## SbO5As (C2/c)
r²SCAN results
remark: without LO-TO splitting
highest-frequency Γ mode without LO–TO splitting: 938 1/cm

## Ti2MnNiO6 (R3)
HSE06 results
clamped-ion dielectric permittivity ε(∞): 5.13
refraction index: 2.27
birefringence Δn: 0.162
sub-bandgap reflectance: 0.150
electronic polarizability αe: 14.5 Å³ per formula unit

## ZrCrAgS4 (Imma)
r²SCAN results
average second-order on-site IFC of Ag atoms: 65 N/m
average second-order on-site IFC of Cr atoms: 156 N/m
average second-order on-site IFC of Zr atoms: 140 N/m
average second-order on-site IFC of S atoms: 136 N/m

## Mg4B6O13 (I-43m), electrons
HSE06+SOC results
thermoelectric power at room temperature and a carrier density of 1e+18 cm⁻³: -431 μV K⁻¹
thermoelectric power at room temperature and a carrier density of 1e+19 cm⁻³: -238 μV K⁻¹
thermoelectric power at room temperature and a carrier density of 1e+20 cm⁻³: -83 μV K⁻¹
thermoelectric power at room temperature and a carrier density of 1e+21 cm⁻³: -20 μV K⁻¹

## Bi2Sr4O (P21/m), conduction-band electrons
HSE06+SOC results
thermoelectric power at 600 K and a carrier density of 1e+18 cm⁻³: -153 μV K⁻¹
thermoelectric power at 600 K and a carrier density of 1e+19 cm⁻³: -119 μV K⁻¹
thermoelectric power at 600 K and a carrier density of 1e+20 cm⁻³: -59 μV K⁻¹

## L12 Rh3Ti, for T = 300 K
r²SCAN results
heat-carrier mean free path (median): 24 nm
median group velocity of heat-carrying phonons: 2.1 km s⁻¹
κ-weighted median phonon relaxation time: 12 ps

## Sc3Ge2 (P4/mbm)
r²SCAN results
unscreened plasma energy ħω_pl: 3.1 eV
root-mean-square Fermi velocity: 0.29 ×10⁶ m/s
logarithmic average phonon frequency ω_log: 19 meV
Allen–Dynes root-mean-square phonon frequency ω2: 21 meV
Eliashberg function moment 2∫ω α²F(ω) dω: 220 meV²
phonon energy at 50% of the integrated e-ph coupling strength λ: 20 meV

## AlZnIrTi (F-43m)
r²SCAN results
peak center of the strongest Raman line: 265 1/cm
area percentage of the strongest Raman peak: 60
Raman efficiency (strongest line): 22000 ×10⁻⁹ per cm per sr
differential Raman cross section per unit volume summed over all lines: 36000 ×10⁻⁹ per cm per sr
mean ε∞: 24.56

## rock-salt BaTe (Fm-3m), at 300 K
r2SCAN+rVV10 results
phonon thermal conductivity: 9.8 W/(m·K)
κ_lat without phonon-isotope scattering: 10 W/(m·K)
phonon thermal conductivity for a grain size of 100 nm: 6.6 W/(m·K)
phonon thermal diffusivity: 10 mm²/s
isochoric heat capacity per unit volume: 0.95 MJ/(m³ K)
Cv-weighted anharmonic phonon linewidth as % of frequency: 0.86

## Ba3SeS2 (Immm)
r2SCAN+rVV10 results
average second-order on-site IFC of Ba atoms: 71 N/m
average second-order on-site IFC of Se atoms: 66 N/m
average second-order on-site IFC of S atoms: 58 N/m

## Al2Se2S (C2/m), for T = 300 K
r2SCAN+rVV10 results
upper cut-off frequency enclosing 50% of the integrated spectral thermal conductivity κ(ω) for 100 nm grains: 65 1/cm
upper cut-off frequency enclosing 90% of the integrated spectral thermal conductivity κ(ω) for 100 nm grains: 135 1/cm

## chalcopyrite GaAgSe2
r2SCAN+rVV10 results
remark: without LO-TO splitting
highest-frequency Γ mode without LO–TO splitting: 246 1/cm
measured: highest zone-centre phonon = 252 cm⁻¹ (by infrared spectroscopy)